{"formula": "Rh2O3 (rhodium sesquioxide)", "sg": "C2/m", "xc": "r²SCAN", "theoretical direct band gap [eV]": 1.03, "expt.": "Rh2O3 (III, Pbca): band gap 1.2 eV"}
{"formula": "Zn2P2Se6 (zinc phosphorus triselenide)", "sg": "P-31m", "xc": "HSE", "theoretical band gap [eV]": 2.05}
{"formula": "NaSn4(PO4)3", "sg": "R3c", "xc": "r²SCAN", "theoretical direct band gap [eV]": 4.20}
{"formula": "MgFeOF3", "sg": "Cc", "xc": "r2SCAN+U", "volumetric mass density [g cm⁻³]": 3.83, "formation energy ΔEcp relative to the most competing phases [meV/atom]": 55}
{"formula": "Rb2Pd3S4", "sg": "Fddd", "xc": "r2SCAN+rVV10", "bulk elastic modulus [GPa]": 31}
{"formula": "anti-PbO-type cobalt monoselenide", "case": "double counting: fixed, kelvin: 600", "xc": "PBEsol+DMFT at 600 K with a fixed double counting, paramagnetic", "charge gap of the paramagnetic DMFT solution [eV]": 0.0, "correlation-induced mass enhancement calculated with DMFT": 1.7, "Sommerfeld parameter γ per f.u. in dynamical mean-field theory (DMFT) [mJ/(mol K²)]": 13.5, "largest screened local moment along one axis from paramagnetic DMFT [μ_B]": 0.5, "largest equal-time local moment ⟨m_z²⟩^(1/2) from dynamical mean-field theory (DMFT) [μ_B]": 1.60}
{"formula": "Ba2CaZr2O7", "sg": "Cc", "xc": "r²SCAN", "volumetric mass density [g cm⁻³]": 5.53, "formation energy ΔEcp relative to the most competing phases [meV/atom]": 65, "cohesive energy of the solid [eV atom⁻¹]": 6.59}
{"formula": "ScF3", "sg": "Cmmm", "xc": "r2SCAN+rVV10", "bulk elastic modulus [GPa]": 24, "expt.": "ScF3 (Pm-3m): bulk modulus 60 GPa (powder, high-pressure diffraction in silicone oil)"}
{"formula": "MgGa2S4 (magnesium gallium sulfide)", "sg": "P-3m1", "xc": "HSE", "theoretical direct band gap [eV]": 2.30}
{"formula": "Ba5Co5O14", "sg": "P-3m1", "xc": "r2SCAN+U", "remark": "the magnetic order is undecided", "net magnetic moment μ [μB/atom]": 0.46}
{"formula": "Ca2Ir6B", "sg": "Fm-3m", "xc": "GGA-PBE", "volumetric mass density [g cm⁻³]": 14.91, "formation energy ΔEcp relative to the most competing phases [meV/atom]": 224, "cohesive energy of the solid [eV atom⁻¹]": 6.22, "density of states at the Fermi level [per eV per atom]": 0.82}
{"formula": "YCo4Ni", "sg": "P-6m2", "xc": "r²SCAN", "E_form [eV atom⁻¹]": -0.10}